Computed values

Sc2HfZrN2O4 (C2) / MACE-MPA-0+D3(BJ) (machine-learned potential) (remark: without LO-TO splitting) / maximum zone-center phonon frequency (no LO-TO splitting): 815 cm^-1
Pd2ZrMg (Fm-3m, No. 225) / SevenNet-0 (machine-learned potential) / atomic volume: 18 Å³/atom
Ti4AuAg (P4/mmm) / MACE-MPA-0 (machine-learned potential) / Hill shear modulus: 45.98 GPa / VRH-averaged elastic modulus E: 123.2 GPa / elastic stiffness constant C11: 204.0 GPa / elastic stiffness constant C12: 67.32 GPa / elastic stiffness constant C13: 113.8 GPa / elastic stiffness constant C33: 151.7 GPa
As2Se3 (C2/m, No. 12) / HISS / theoretical E_gap: 1.3 eV [measured: As2Se3 (amorphous): optical gap = 1.76 eV (300 K, liquid quenched)]
PbTl2HgBr4 (C2/m, No. 12), -2.25% biaxial strain in the (010) plane / r²SCAN / longest Tl bond length in the first coordination shell: 3.488 Å / lattice strain perpendicular to the (010) planes: 2.449 %
InScCu2 (Immm) / HSE12s / density of states within about 0.4 eV of the Fermi energy: 0.275 states/eV per atom
scrutinyite-type SnO2, +1.8% shear strain between [010] and [100] / r²SCAN (remark: without LO-TO splitting) / maximum zone-center phonon frequency (no LO-TO splitting): 745 cm^-1 [measured: unstrained SnO2 (rutile, P42/mnm): highest zone-centre phonon = 782 cm⁻¹ (single crystal, B2g, Raman active)]
Ga2Se2Te (I41md, No. 109), -3% uniaxial strain along [001] / r²SCAN / atomic volume: 29 Å³/atom [measured: unstrained Ga2Se2Te (I41md): volume = 28.26 Å³/atom (diffraction)]
CuAsTe (Pnma, No. 62) / r2SCAN+rVV10 / theoretical E_gap: 0.0 eV
hexagonal Li3P (P63/mmc) / LDA / atomic volume: 14 Å³/atom [measured: volume = 14.63 Å³/atom (167 K, diffraction)]
ZnSrO2 (R-3m, No. 166), +1.2% biaxial strain in the (0001) plane / LC-ωPBE / theoretical E_gap: 9.2 eV [measured: ZnSrO2 (Pnma): band gap = 3.95 eV (nanostructure, optical absorption edge)]
In2Cu4TiSc (P4/mmm, No. 123) / GGA-PBEsol / formation energy from the elements: -0.3 eV/atom
In5As2Sb3 (Imm2) / GGA-PBEsol (remark: without LO-TO splitting) / maximum zone-center phonon frequency (no LO-TO splitting): 208 cm^-1
full-Heusler AlCo2Mn, -1.2% biaxial strain in the (111) plane / r²SCAN / net magnetization: 1.0 μ_B/atom [measured: unstrained AlCo2Mn (Fm-3m): saturation moment per atom = 1.018 μB]
RhCsTe2 (R-3m, No. 166) / r²SCAN / ρ_calc: 6.552 g/cm3 / average distance from each atom to its closest neighbor: 2.975 Å / unit-cell edge length a: 4.161 Å / c-axis lattice parameter: 24.90 Å / mean distance between the cesium site and the 6 closest atoms: 3.753 Å
Rh2Zr2ZnMg (Imma, No. 74) / GGA-PBEsol / B0: 124 GPa
InLuSi2O7 (C2, No. 5) / r²SCAN / theoretical Eg^dir: 4.228 eV
B6N5P (Pmm2, No. 25) / r²SCAN / atomic volume: 7 Å³/atom
GaAg2SrSi (I4mm, No. 107) / r²SCAN / ρλ along the c-axis: 10.67 10⁻¹⁶ Ω m²
Si5C3Ge2 (I-4m2, No. 119), +0.8% biaxial strain in the (001) plane / PET-OMAD-S (machine-learned potential) / E_strained − E_unstrained: 0.678 meV atom⁻¹ / mean in-plane stress σ∥ (positive = tensile): 0.988 GPa
SnS2 (R-3m, No. 166) / PET-MAD-S 1.6+D3(BJ) (machine-learned potential) / atomic volume: 23 Å³/atom
Na2LiTlI4 (Cmmm), +1% biaxial strain in the (010) plane / r²SCAN / atomic volume: 35 Å³/atom
chalcopyrite GaCuTe2 (I-42d, No. 122), -1.5% uniaxial strain along [110] / GGA-PBEsol / atomic volume: 27 Å³/atom
ErAgS2 (R-3m, No. 166) / HSE (remark: doubtful) / theoretical E_gap: 3.0 eV